Q: What does r²SCAN+U+rVV10 shifted to the HSE06 gap give for Cl9 Cs3 W2 (space group P6<sub>3</sub>/mmc)?
A: The real part of the refractive index at 589 nm with the electric field perpendicular to c is 1.95 and the n (E ∥ c, λ = 589 nm) is 2.05.

Task: estimate the r2SCAN result for Sr2NiAgSn4 (space group Amm2).
Answer: G-modulus 28.0 GPa, Young's modulus 71.9 GPa, ν 0.29, crystallographic density D<sub>x</sub> 6.50 g/cm³, bulk modulus 54.7 GPa and universal elastic anisotropy index 0.24

Q: What does r2SCAN give for Mg3 Rh4 Th1 (space group R-3m)?
A: The mean Bader charge on thorium atoms is 1.45 e, the mean Bader charge on magnesium atoms is 1.57 e and the mean Bader charge on rhodium atoms is -1.54 e.

Task: estimate the r2SCAN result for Au3 Ga4 Rh1 Sr2 (space group P-4m2).
Answer: G-modulus 16.2 GPa, Young's modulus 45.6 GPa, ν 0.41, crystallographic density D<sub>x</sub> 9.24 g/cm³, bulk modulus 78.1 GPa and universal elastic anisotropy index 8.6

Q: What does r2SCAN give for Pd2TiIn (space group P4/mmm)?
A: The volume-specific absorption cross-section σ<sub>abs</sub>/V of a small sphere in H₂O (400–700 nm) is 15 μm²/μm³ and the volume-specific absorption cross-section σ<sub>abs</sub>/V of a small sphere in H₂O (700–1350 nm) is 4.8 μm²/μm³.

Q: What does r2SCAN give for O6 Pa2 Th1 (space group P-3m1)?
A: The Th 6d contribution to N(E<sub>F</sub>) in states per eV per Th atom is 0.030, the Th 5f contribution to N(E<sub>F</sub>) in states per eV per Th atom is 0.037, the Pa 6d contribution to N(E<sub>F</sub>) in states per eV per Pa atom is 0.030, the Pa 5f contribution to N(E<sub>F</sub>) in states per eV per Pa atom is 1.08 and the O 2p contribution to N(E<sub>F</sub>) in states per eV per O atom is 0.012.

Q: What does r2SCAN give for Sc2HfNi3 (space group Cmmm)?
A: The G-modulus is 45.0 GPa, the Young's modulus is 121 GPa, the ν is 0.34, the crystallographic density D<sub>x</sub> is 7.80 g/cm³, the bulk modulus is 123 GPa and the universal elastic anisotropy index is 0.16.

Task: estimate the HSE06 result for Ag1 Cd2 F9 K3 (space group P-3m1).
Answer: maximum absolute site-projected moment within Ag spheres 0.64 μB

Q: What does r²SCAN+rVV10 give for C<sub>12</sub>H<sub>21</sub>BrO<sub>3</sub> (space group P-1)?
A: The ΔE(VB1–VB2) is 0.00 eV.

Task: estimate the r²SCAN with spin–orbit coupling result for Ag1 Cl6 Fr2 Gd1 (space group Fm-3m).
Answer: μ₀M_spin 0.26 T

Task: estimate the r²SCAN+rVV10 result for Ba7 Bi1 Te5 (space group Cmcm).
Answer: DOS at E<sub>F</sub> 0.17 per eV per atom

Task: estimate the r²SCAN+rVV10 result for LaMgBi2 (space group P4/nmm).
Answer: resistivity–mean free path product along the worst axis 45.8 ×10⁻¹⁶ Ω m² and degree of transport spin polarisation 4 %

Task: estimate the r2SCAN result for SrCu2Al5 (space group Immm).
Answer: Cu 3d orbital occupancy per atom 9.7, centroid of the occupied Cu 3d PDOS (E<sub>F</sub> = 0) -4.19 eV, Al 3p orbital occupancy per atom 2.4 and centroid of the occupied Al 3p PDOS (E<sub>F</sub> = 0) -3.53 eV

Task: estimate the r2SCAN result for La3 Pd1 Pt3 (space group Imm2).
Answer: Pt 5d orbital occupancy per atom 9.0 and centroid of the occupied Pt 5d PDOS (E<sub>F</sub> = 0) -3.26 eV

Q: What does r2SCAN give for LaAu5In (space group I-4m2)?
A: The resistivity–mean free path product along the worst axis is 15.7 ×10⁻¹⁶ Ω m².

Task: estimate the HSE06 result for Sc5NCl8 (space group C2/m).
Answer: computed band gap 0.00 eV

Task: estimate the r²SCAN+rVV10 result for Ba1 S5 Th2 (space group P2<sub>1</sub>/c).
Answer: Ba 5p orbital occupancy per atom 6.0, band center ε_5p − E<sub>VBM</sub> of occupied Ba states -12.17 eV, Th 6d orbital occupancy per atom 2.2, Th 5f orbital occupancy per atom 0.6, band center ε_5f − E<sub>VBM</sub> of occupied Th states -1.59 eV and S 3p orbital occupancy per atom 4.7

Task: estimate the r2SCAN result for BaCrO4 (space group P21/c).
Answer: G-modulus 22.8 GPa, Young's modulus 59.9 GPa, ν 0.31, crystallographic density D<sub>x</sub> 4.32 g/cm³, bulk modulus 52.4 GPa and universal elastic anisotropy index 1.3
As measured, BaCrO4 (Pnma) has a bulk modulus of 53 GPa (high-pressure X-ray diffraction in methanol-ethanol). As measured, BaCrO4 (hashemite, Pnma) has a density of 4.5 g/cm³.

Q: What does r2SCAN give for hexagonal PuGa<sub>3</sub>?
A: The total magnetic moment per atom is 0.00 μ_B/atom.

Task: estimate the r²SCAN shifted to the HSE06 gap result for Ac2 Br1 F5 (space group Immm).
Answer: a-axis refractive index at 589 nm 1.69, refractive index at 589 nm for light polarized along b 1.64 and n (E ∥ c, λ = 589 nm) 1.70

Q: What does r2SCAN give for TiFe6Si5 (space group Immm)?
A: The solar absorptance at zero transmittance is 51 %, the visible light transmittance of a 10 nm film is 21 %, the hyperbolic bandwidth is 0.00 eV and the interband ε<sub>2</sub> averaged over 800–2500 nm is 18.

Task: estimate the r2SCAN result for Ti3NiRhIrGa3 (space group P-6).
Answer: average Bader volume of Ti 9.8 Å³, average Bader volume of Ni 14.3 Å³, average Bader volume of Rh 20.3 Å³, average Bader volume of Ir 22.2 Å³ and average Bader volume of Ga 14.7 Å³

Task: estimate the r2SCAN result for H8 K2 Sr1 Zn2 (space group R-3m).
Answer: m<sub>e</sub>* in the ab plane 0.63 m0 and electron effective mass m<sub>e</sub>* along the c direction 2.2 m0

Task: estimate the r2SCAN result for Cr1 Cu3 Pd12 (space group P4/mmm).
Answer: total magnetic moment per atom 0.00 μ_B/atom